crystal & symmetry & case & experimental value & method & result \\
\hline
hexagonal HfB$_{2}$ & - & - & Poisson's ratio = 0.12 (polycrystal), Debye temperature = 499 K (calorimetric, low temperature, acoustic modes only convention, low-temperature heat capacity) & r2SCAN+rVV10 & elastic stiffness constant C$_{33}$ 473.1 GPa; elastic stiffness constant C$_{44}$ 276.9 GPa; Hill-averaged Poisson ratio 0.131; polycrystalline longitudinal sound velocity 7.352 km s⁻¹; aggregate shear-wave velocity V$_{S}$ 4.791 km s⁻¹; elastic Debye temperature θ$_{D}$ 730.1 K \\
CuTa & P4/mmm, tetragonal & - & - & PBE+rVV10L & elastic stiffness constant C$_{33}$ 244.5 GPa; elastic stiffness constant C$_{44}$ 104.3 GPa \\
Ba$_{4}$As$_{2}$O & I4/mmm, tetragonal & keeping the Ba$_{4}$Sb$_{2}$O lattice & - & PBEsol & elastic stiffness constant C$_{33}$ 45.64 GPa; elastic stiffness constant C$_{44}$ 14.23 GPa \\
ordered Cd$_{0.5}$Hg$_{0.5}$S & P3m1, trigonal & - & - & PW91 & elastic stiffness constant C$_{33}$ 92.45 GPa; elastic stiffness constant C$_{44}$ 14.22 GPa; Hill-averaged Poisson ratio 0.380; polycrystalline longitudinal sound velocity 3.776 km s⁻¹; aggregate shear-wave velocity V$_{S}$ 1.662 km s⁻¹; elastic Debye temperature θ$_{D}$ 188.7 K \\
ordered AlP$_{0.5}$As$_{0.5}$ & R3m, rhombohedral & keeping the Ga$_{2}$PAs lattice & - & PBE & elastic stiffness constant C$_{33}$ 147.5 GPa; elastic stiffness constant C$_{44}$ 38.13 GPa; Hill-averaged Poisson ratio 0.253; polycrystalline longitudinal sound velocity 6.621 km s⁻¹; aggregate shear-wave velocity V$_{S}$ 3.805 km s⁻¹; elastic Debye temperature θ$_{D}$ 447.4 K \\
ReSTe & P6$_{3}$mc, hexagonal & - & - & LDA & elastic stiffness constant C$_{33}$ 81.90 GPa; elastic stiffness constant C$_{44}$ 24.82 GPa \\
YAlN2 & P3m1 & - & - & PBEsol & elastic stiffness constant C$_{33}$ 202.1 GPa; elastic stiffness constant C$_{44}$ 29.38 GPa; hole effective mass (harmonic mean over directions) 1.716 m0 \\
AlGa$_{2}$P$_{2}$Sb & P3m1, trigonal & - & - & r2SCAN & elastic stiffness constant C$_{33}$ 158.8 GPa; elastic stiffness constant C$_{44}$ 39.63 GPa; Hill-averaged Poisson ratio 0.245; empirical-model Hv 6.851 GPa; polycrystalline longitudinal sound velocity 5.651 km s⁻¹; aggregate shear-wave velocity V$_{S}$ 3.285 km s⁻¹ \\
Ta$_{4}$C$_{3}$Si & P6$_{3}$/mmc, hexagonal & - & - & r2SCAN & elastic stiffness constant C$_{33}$ 421.5 GPa; elastic stiffness constant C$_{44}$ 234.2 GPa; Hill-averaged Poisson ratio 0.271; polycrystalline longitudinal sound velocity 6.056 km s⁻¹; aggregate shear-wave velocity V$_{S}$ 3.396 km s⁻¹; elastic Debye temperature θ$_{D}$ 486.3 K \\
wurtzite AlN & P63mc & - & C33 = 395 GPa (hexagonal, single crystal, 298 K), C44 = 125 GPa, Poisson's ratio = 0.25 (ceramic, hot-pressed), Knoop hardness = 12 GPa (295 K), longitudinal speed of sound = 10.45 km/s (ceramic, sintered, 4-6 um grains, 1-2% voids), transverse speed of sound = 6333 m/s, or 6.333 km/s (wurtzite) & PBEsol & elastic stiffness constant C$_{33}$ 353.3 GPa; elastic stiffness constant C$_{44}$ 111.0 GPa; Hill-averaged Poisson ratio 0.252; empirical-model Hv 17.98 GPa; polycrystalline longitudinal sound velocity 10.51 km s⁻¹; aggregate shear-wave velocity V$_{S}$ 6.050 km s⁻¹ \\
NbLiO$_{3}$ & P4mm, tetragonal & - & - & PBEsol & elastic stiffness constant C$_{33}$ 150.4 GPa; elastic stiffness constant C$_{44}$ 37.87 GPa \\
ordered Ge$_{0.125}$Si$_{0.875}$ & P$\bar{4}$m2, tetragonal & - & - & r2SCAN & elastic stiffness constant C$_{33}$ 164.1 GPa; elastic stiffness constant C$_{44}$ 81.13 GPa; Hill-averaged Poisson ratio 0.210; empirical-model Hv 10.28 GPa; polycrystalline longitudinal sound velocity 8.227 km s⁻¹; aggregate shear-wave velocity V$_{S}$ 4.986 km s⁻¹ \\
ScN & P6$_{3}$mc, hexagonal & keeping the InN lattice & unstrained ScN (Fm-3m): Debye temperature = 721 K & PBEsol & elastic stiffness constant C$_{33}$ 128.7 GPa; elastic stiffness constant C$_{44}$ 58.32 GPa; Hill-averaged Poisson ratio 0.280; polycrystalline longitudinal sound velocity 7.336 km s⁻¹; aggregate shear-wave velocity V$_{S}$ 4.056 km s⁻¹; elastic Debye temperature θ$_{D}$ 539.7 K \\
Al$_{3}$ScO$_{6}$ & R3, rhombohedral & - & - & r2SCAN & elastic stiffness constant C$_{33}$ 380.8 GPa; elastic stiffness constant C$_{44}$ 122.6 GPa; Hill-averaged Poisson ratio 0.265; polycrystalline longitudinal sound velocity 9.980 km s⁻¹; aggregate shear-wave velocity V$_{S}$ 5.647 km s⁻¹; elastic Debye temperature θ$_{D}$ 892.0 K \\
BAs & P-6m2 & - & BAs (cubic, F-43m): Poisson's ratio = 0.22 & r2SCAN+rVV10 & elastic stiffness constant C$_{33}$ 23.45 GPa; elastic stiffness constant C$_{44}$ 4.96 GPa; Hill-averaged Poisson ratio 0.235 \\
Al$_{2}$InSb$_{3}$ & P3m1, trigonal & - & - & PBE & elastic stiffness constant C$_{33}$ 89.17 GPa; elastic stiffness constant C$_{44}$ 22.44 GPa; Hill-averaged Poisson ratio 0.262; empirical-model Hv 3.839 GPa; polycrystalline longitudinal sound velocity 4.145 km s⁻¹; aggregate shear-wave velocity V$_{S}$ 2.353 km s⁻¹ \\
ordered Hf$_{0.5}$Ti$_{0.5}$Se$_{2}$ & P$\bar{3}$m1, trigonal & keeping the HfTiS$_{4}$ lattice & - & PBE+D3(BJ) & elastic stiffness constant C$_{33}$ 139.6 GPa; elastic stiffness constant C$_{44}$ 42.14 GPa; Hill-averaged Poisson ratio 0.244 \\
GeSi$_{5}$ & P3m1, trigonal & - & - & PBEsol & elastic stiffness constant C$_{33}$ 186.7 GPa; elastic stiffness constant C$_{44}$ 54.59 GPa; Hill-averaged Poisson ratio 0.225; empirical-model Hv 9.123 GPa; polycrystalline longitudinal sound velocity 7.685 km s⁻¹; aggregate shear-wave velocity V$_{S}$ 4.577 km s⁻¹ \\
CaPd5 & P6/mmm & - & - & r2SCAN+rVV10 & elastic stiffness constant C$_{33}$ 257.4 GPa; elastic stiffness constant C$_{44}$ 56.30 GPa; Hill-averaged Poisson ratio 0.314; polycrystalline longitudinal sound velocity 4.868 km s⁻¹; aggregate shear-wave velocity V$_{S}$ 2.533 km s⁻¹; elastic Debye temperature θ$_{D}$ 324.1 K \\
Sn$_{2}$ZnCdO$_{6}$ & R3, rhombohedral & - & - & PBE & elastic stiffness constant C$_{33}$ 162.4 GPa; elastic stiffness constant C$_{44}$ 20.42 GPa; Hill-averaged Poisson ratio 0.367; polycrystalline longitudinal sound velocity 5.175 km s⁻¹; aggregate shear-wave velocity V$_{S}$ 2.373 km s⁻¹; elastic Debye temperature θ$_{D}$ 340.9 K \\
wurtzite CdTe & P63mc & started as Cmc21 & CdTe (zincblende, F-43m): Poisson's ratio = 0.41, longitudinal speed of sound = 3.35 km/s, transverse speed of sound = 1.7 km/s (300 K) & PBEsol & elastic stiffness constant C$_{33}$ 71.51 GPa; elastic stiffness constant C$_{44}$ 11.81 GPa; energy relative to wurtzite -0.01 meV per atom; Hill-averaged Poisson ratio 0.351; polycrystalline longitudinal sound velocity 3.216 km s⁻¹; aggregate shear-wave velocity V$_{S}$ 1.540 km s⁻¹ \\
GeS & R3m, rhombohedral & - & - & LDA & elastic stiffness constant C$_{33}$ 66.05 GPa; elastic stiffness constant C$_{44}$ 59.57 GPa; Hill-averaged Poisson ratio 0.214; polycrystalline longitudinal sound velocity 4.919 km s⁻¹; aggregate shear-wave velocity V$_{S}$ 2.967 km s⁻¹; elastic Debye temperature θ$_{D}$ 366.7 K \\
YInSc$_{2}$N$_{4}$ & P4/mmm, tetragonal & - & - & PBEsol & elastic stiffness constant C$_{33}$ 350.7 GPa; elastic stiffness constant C$_{44}$ 126.6 GPa \\
WZ AlAs & - & - & - & PBEsol & elastic stiffness constant C$_{33}$ 147.3 GPa; elastic stiffness constant C$_{44}$ 31.11 GPa \\